In$_2$TeSe (space group #160) by r2SCAN+D3(BJ) → volume per atom 32.6 Å³/atom
gamma-P$_3$N$_5$ (space group #44) by PBEsol → volume per atom 9.3 Å³/atom [experimental value: volume = 9.25 Å³/atom (diffraction)]
In2AlSbAs2 (space group P3m1) by MACE-MPA-0 (machine-learned potential) → volume per atom 29.3 Å³/atom
low quartz (SiO$_2$) by PBEsol → volume per atom 12.9 Å³/atom [experimental value: volume = 13.03 Å³/atom (diffraction)]
WMoTe$_4$ (space group #12) by rev-vdW-DF2 → volume per atom 25.6 Å³/atom
MgAl$_3$Si$_8$ (space group #166) by PBEsol → volume per atom 17.7 Å³/atom
Co$_3$Ni$_5$Ge$_5$Si$_3$ (space group #6) by SevenNet-0 (machine-learned potential) → volume per atom 12.9 Å³/atom
NbS2 (space group P42/mnm) by PBEsol → volume per atom 19.7 Å³/atom
SnO$_2$ (space group #152) by PBEsol → volume per atom 16.5 Å³/atom [experimental value: SnO2 (P42/mnm): volume = 11.91 Å³/atom (diffraction)]
GaB3Sb4 (space group P-43m) by MACE-MPA-0 (machine-learned potential) → volume per atom 20.8 Å³/atom
ZrSiO4 (space group P2) by rigid-ion Morse (force field) → volume per atom 17.0 Å³/atom [experimental value: ZrSiO4 (I41/amd): volume = 10.90 Å³/atom (diffraction)]
NbWC2 (space group P4/mmm) by PET-MAD-S 1.6 (machine-learned potential) → volume per atom 10.8 Å³/atom
LuFeGaO$_4$ (space group #8) by MACE-MPA-0 (machine-learned potential) → volume per atom 12.7 Å³/atom
C (space group #166) by r2SCAN+rVV10 → volume per atom 8.9 Å³/atom [experimental value: C (Fd-3m): volume = 5.67 Å³/atom (diffraction)]
L12 Au3Ag (space group Pm-3m) by PET-OMAD-S (machine-learned potential) → volume per atom 16.8 Å³/atom
rocksalt PbS by LDA → volume per atom 25.0 Å³/atom [experimental value: volume = 26.06 Å³/atom (250 K, diffraction)]